Calculated properties

crystal, space group, case, measured, functional, remark, result
HfO2, Pca21, "Y on Hf's site next to Zr on Hf's site, charge 0, spin 1/2, about C1 symmetry, nucleus: Zr with 7 O at 2.04 to 2.25 Å, part of the defect, 4.38 Å from the atom with the most spin", -, r²SCAN on HSE06 geometries, "the electron may be partly the host's own; the sign means little, as η is near 1", quadrupole coupling eQVzz/h of ⁹¹Zr -16.7 MHz
Ni2Al3, P-3m1, "substitutional Pt impurity at the Al site, most favorable crystallographically distinct site, rich conditions limited only by the pure elements or spontaneous vacancies, no other intermetallics or compounds included", -, RPBE on r²SCAN geometries, not checked against measurements, "solution energy (Ni-rich, Pt from bulk Pt) -0.58 eV; solution energy (Al-rich, Pt from bulk Pt) 0.41 eV"
the reaction Ir(MeCp)(cod)* → Ir(MeCp)* + cod* on Ir(211), -, "cod: 1,5-cyclooctadiene", -, harmonic transition-state theory on RPBE//rev-vdW-DF2, "an adsorbate's ring lies on the surface, and has nearly left its metal; DFT didn't follow the whole path; an earlier saddle may be higher", log10 of the forward rate constant in s⁻¹ (200 °C) 4.9; log10 of the forward rate constant in s⁻¹ (300 °C) 6.4; log10 of the forward rate constant in s⁻¹ (400 °C) 7.5
cubic La2O3, -, "substitutional Ca impurity at the La site, Wyckoff 24d, CN = 6 (O), d_avg = 2.45 Å, optimal growth conditions for incorporation, μ_Ca = μ_Ca(element) + (-5.31 eV), μ_La = μ_La(element) + (-7.53 eV)", -, r²SCAN with HSE06 band edges, not checked against measurements, formation energy with Fermi level at valence band top (charge +1) 0.82 eV; formation energy with Fermi level at valence band top (charge -1) 2.58 eV; formation energy with Fermi level in mid gap 0.12 eV
"hydroxylated (101) surface of α-cristobalite SiO2, 4.9 OH nm⁻², all single silanols", -, "reaction O-Hf(NEtMe)3* + iPrOH → O-Hf(NEtMe)2(OiPr)* + HNEtMe (co-reactant's ligand exchange; following O-H* + Hf(NEtMe)4 → O-Hf(NEtMe)3* + HNEtMe; the grafted Hf is bonded to one O and one OH of the surface), slab model with a 1.63 nm² lateral cell", -, transition-state theory on rev-vdW-DF2//r²SCAN+rVV10, r2SCAN+rVV10 missed its lab check on barriers; the products lie above the transition state, "log10 of the rate constant of crossing the barrier in s⁻¹ (from the adsorbed state, 100 °C) 9.6; log10 of the rate constant of crossing the barrier in s⁻¹ (from the adsorbed state, 200 °C) 10.2; log10 of the rate constant of crossing the barrier in s⁻¹ (from the adsorbed state, 300 °C) 10.7; log10 of the rate constant of crossing the barrier in s⁻¹ (from the adsorbed state, 400 °C) 11.0"
a regular O atom near the interface of SiO2 on Si0.5Ge0.5(001) strained to Si, -, "0.5 Å into the amorphous SiO2 from interface 2, total charge +1, reaction: H in a bond of the channel → H on the interface's O", -, r²SCAN + transition-state theory with a kT/h prefactor, "one path at one site in one model; more than one step, with one saddle converged; not checked against measurements", log10 of the zero-point-corrected forward rate per second (at 125 °C) -3.2; log10 of the zero-point-corrected forward rate per second (at 400 °C) 3.6; log10 of the zero-point-corrected reverse rate per second (at 125 °C) 2.7; log10 of the zero-point-corrected reverse rate per second (at 400 °C) 7.1
In-Zn-O in the amorphous phase (In:Zn at. ratio 2:1), -, "In atom (bonded to 6 O; 2.95 Å from the defect) at interstitial H (charge -1; as a hydroxyl; nearest metals In at 2.4 Å, In at 2.5 Å, In at 2.6 Å, Zn at 2.6 Å and In at 2.9 Å)", -, r2SCAN, "such values missed their lab check, which had only other elements; a learned potential made the glass; the structure isn't a minimum in HSE06; it may ionize in a larger cell; metals trap two of the electrons, and in HSE06 such forms are almost never as stable as charge +1; includes a lasting rearrangement of the glass", quadrupole coupling C_Q of ¹¹⁵In 160 MHz; field-gradient asymmetry η 0.71
amorphous In-Ga-Zn oxide (In:Ga:Zn = 2:3:1), -, "O atom (bonded to 2 In and 1 Ga; 2.53 Å from the defect) at interstitial H (charge +1; as a hydroxyl; nearest metals Ga at 2.4 Å, Ga at 2.5 Å, In at 2.7 Å, Ga at 2.9 Å and Ga at 3.0 Å)", -, LAK on r²SCAN geometries, such values missed their lab check; a learned potential made the glass, quadrupole coupling C_Q of ¹⁷O 4.03 MHz
zincblende Si0.5Ge0.5, -, "complex of a substitutional Sb impurity at the Si site and a substitutional B impurity at the Ge site, chemically ordered alloy, defect charge 0, point group C_3v", -, r2SCAN, -, "mean distance from B to 3 Si neighbours (for the defect's B, 64-site cell, one k-point) 2.082 Å; net spin moment 0 μB"
gaseous Sn(OH)(Me-amd), -, "name: (N,N'-dimethylacetamidinato)(hydroxo)tin", -, G0W0@ωB97X-D3(BJ)//ωB97X-D3(BJ), not checked against measurements, "binding energy of occupied level 2 (counted from the highest, with levels of like energy grouped) 8.5 eV; binding energy of occupied level 3 (counted from the highest, with levels of like energy grouped) 10.2 eV; binding energy of occupied level 4 (counted from the highest, with levels of like energy grouped) 10.4 eV; binding energy of occupied level 5 (counted from the highest, with levels of like energy grouped) 11.4 eV; binding energy of occupied level 6 (counted from the highest, with levels of like energy grouped) 12.1 eV; binding energy of occupied level 7 (counted from the highest, with levels of like energy grouped) 13.0 eV"
"thermal ALD of NiSi on Ni/Si-terminated NiSi(010) (axes b < a < c) from Ni(iPr-amd)2, then SiH2I2", -, "doses: 10 Pa for 2 s then 100 Pa for 10 s, with 5 s purges, iPr-amd: N,N'-diisopropylacetamidinate", -, a mean-field microkinetic model on r²SCAN+rVV10//rev-vdW-DF2 (worse than guessing on published processes), "this model missed its lab check; growth from the precursor alone may be false; the precursor already loosens a ligand as it lands; the model has no sink for the precursor's carbon, so any that stays limits growth; some by-products' volatility is assumed; saturation is unsure, as dense layers rebuild the surface; no growth of NiSi, with solid Si3N4 favoured; that may be false, as this functional puts deposition too far uphill; not yet steady", net Ni growth per cycle (400 °C) 0.00 atoms/nm²; net Si growth per cycle (400 °C) 0.0050 atoms/nm²
OsAl, Pm-3m, -, "formation enthalpy = -77 kJ/mol (powder, direct synthesis calorimetry)", r2SCAN, -, formation energy -0.44 eV/atom